Calculations on a neutral Cs vacancy in Cs2NaYCl6 (Fm-3m) (30-atom cell) with PBEsol yield a calculated widest gap near the Fermi level of 5.044 eV and a calculated gap between filled and empty levels of 0.000 eV.

Calculations on N on the Se site (next to 1 Sb and 2 Y) in YK₂SbSe₄ (P2/m) (1 out of 16) with HSE06 (remark: doubtful: the cells may differ in a second way, such as a distortion that only some of them made, so their differences needn't come from the stated change) yield a calculated widest gap near the Fermi level of 2.072 eV.

With HSE06, we obtain for As on the P site in SnCdP₂ chalcopyrite (1 out of 16) a calculated widest gap near the Fermi level of 1.106 eV and a calculated gap between filled and empty levels of 1.106 eV. Measurements on undoped SnCdP2 (chalcopyrite, I-42d) find a band gap of 1.17 eV (direct, lowest interband transition A).

Calculations on Se on the As site in lithium yttrium arsenide Li₃YAs₂ (C2/m) (1 out of 8) with HSE06 yield a calculated widest gap near the Fermi level of 0.696 eV and a calculated gap between filled and empty levels of 0.000 eV.

With HSE06, we obtain for In on the Hg site (next to 4 Te) in Hg₂Cd₃STe₄ (R3m) (1 out of 8) a calculated widest gap near the Fermi level of 0.392 eV and a calculated gap between filled and empty levels of 0.000 eV.

With LDA, we obtain for Pb substituting for Cu in KCuS (Pnma) (1 in 8) a calculated widest gap near the Fermi level of 1.042 eV and a calculated gap between filled and empty levels of 0.000 eV.

With HSE06, we obtain for P on the Se site (next to 1 Rh and 2 Sb) in a sheet of RhSbSe₄ (1 out of 24) (remark: doubtful) a calculated widest gap near the Fermi level of 0.724 eV.

With HSE06, we obtain for Hf on the Nb site in fergusonite NbLaO₄ (1 out of 4) (remark: doubtful: the cell isn't fully relaxed) a calculated widest gap near the Fermi level of 3.758 eV, a calculated gap between filled and empty levels of 0.829 eV, a net spin moment of the cell of 1 μB and a largest spin moment on one atom of 0.458 μB. In experiments on undoped NbLaO4 (monoclinic fergusonite, C2/c), the band gap is 4.35 eV (powder, UV-vis diffuse reflectance).

With HSE06, we obtain for Al substituting for Te (6-fold site) in Te4O9 (R-3) (1 in 8) a calculated widest gap near the Fermi level of 1.677 eV, a calculated gap between filled and empty levels of 0.909 eV, a net spin moment of the cell of 1 μB and a largest spin moment on one atom of 0.248 μB.

With HSE06, we obtain for Ti on the Sn site in magnesium thallium tin sulfide MgTl₂SnS₄ (I4̄2m) (1 out of 4) a calculated widest gap near the Fermi level of 1.658 eV and a calculated gap between filled and empty levels of 1.658 eV.

With HSE06, we obtain for La₂CN₃Cl (Cmmm) a calculated widest gap near the Fermi level of 2.761 eV and a calculated gap between filled and empty levels of 2.761 eV.

With evGW0@r²SCAN, we obtain for In2S3 (Pbam) a calculated widest gap near the Fermi level of 2.161 eV and a calculated gap between filled and empty levels of 2.161 eV. Experiment gives In2S3 (beta, tetragonal, I41/amd) a band gap of 2.0 eV (single crystal, optical absorption).

With sX-LDA, we obtain for neutral I on the Te site in K₂TeBr₄I₂ (I4/m) (simulation box of 36 atoms) a calculated widest gap near the Fermi level of 0.918 eV, a calculated gap between filled and empty levels of 0.918 eV, a net spin moment of the cell of 1 μB and a largest spin moment on one atom of 0.310 μB.

Calculations on neutral Zn on the Hg site (next to 3 Se and 1 Te) in Zn₄Hg₂SeTe₅ (P3m1) (simulation box of 48 atoms) with HSE03 yield a calculated widest gap near the Fermi level of 0.489 eV and a calculated gap between filled and empty levels of 0.489 eV.

Calculations on ZrHfS₂Se₂ (P2/m) with LDA yield a calculated widest gap near the Fermi level of 0.374 eV and a calculated gap between filled and empty levels of 0.374 eV.

Calculations on a neutral Hg vacancy (next to 1 Se and 3 Te) in Hg₄Cd₂Se₃Te₃ (Cm) (simulation box of 36 atoms) with HSE06 yield a calculated widest gap near the Fermi level of 0.470 eV and a calculated gap between filled and empty levels of 0.000 eV.

Calculations on Be on the Zn site in sphalerite (ZnS) (1 out of 16) with HSE06 yield a calculated widest gap near the Fermi level of 3.533 eV and a calculated gap between filled and empty levels of 3.533 eV. Experimentally, undoped ZnS (cubic, F-43m) has a band gap of 3.8 eV (single crystal).

With HSE06, we obtain for beta-PbO2 (P42/mnm) a calculated widest gap near the Fermi level of 0.393 eV and a calculated gap between filled and empty levels of 0.393 eV. As measured, it has an optical gap of 1.7 eV (β).

With LDA, we obtain for S on the N site in Ga₂MgGeN₄ (I4̄2m) (25% S-doped) (remark: doubtful: the cells may differ in a second way, such as a distortion that only some of them made, so their differences needn't come from the stated change) a calculated widest gap near the Fermi level of 0.904 eV.

Calculations on Ni on the Cu site in lanthanum copper oxide LaCuO₂ (P6₃/mmc) (1 out of 8) with PBEsol yield a calculated widest gap near the Fermi level of 1.497 eV and a calculated gap between filled and empty levels of 0.000 eV.

Calculations on Sn on the Al site (site 1 of 2) in indium aluminum phosphide In₃Al₂P₅ (Cm) (1 out of 6) with r2SCAN yield a calculated widest gap near the Fermi level of 0.865 eV and a calculated gap between filled and empty levels of 0.000 eV. As measured, In3Al2P5 (alloy, P63mc) has a band gap of 2.23 eV (nanostructure, 300 K, photoluminescence).

With B3PW91, we obtain for I on the Br site in Rb₂SeBr₄ (I4/mmm) (1 out of 16) a calculated widest gap near the Fermi level of 3.304 eV and a calculated gap between filled and empty levels of 3.304 eV.

With PBEsol, we obtain for a neutral Se vacancy in Zn₆S₃Se₂Te (C222) (simulation box of 24 atoms) a calculated widest gap near the Fermi level of 1.586 eV and a calculated gap between filled and empty levels of 1.586 eV.

With HSE06, we obtain for Cl on the Se site in zinc indium selenide ZnIn₂Se₄ (P4̄2m) (1 out of 16) a calculated widest gap near the Fermi level of 1.596 eV and a calculated gap between filled and empty levels of 0.000 eV. When undoped ZnIn2Se4 (phase not stated) is measured, the band gap is 1.82 eV (single crystal, photoelectric measurements).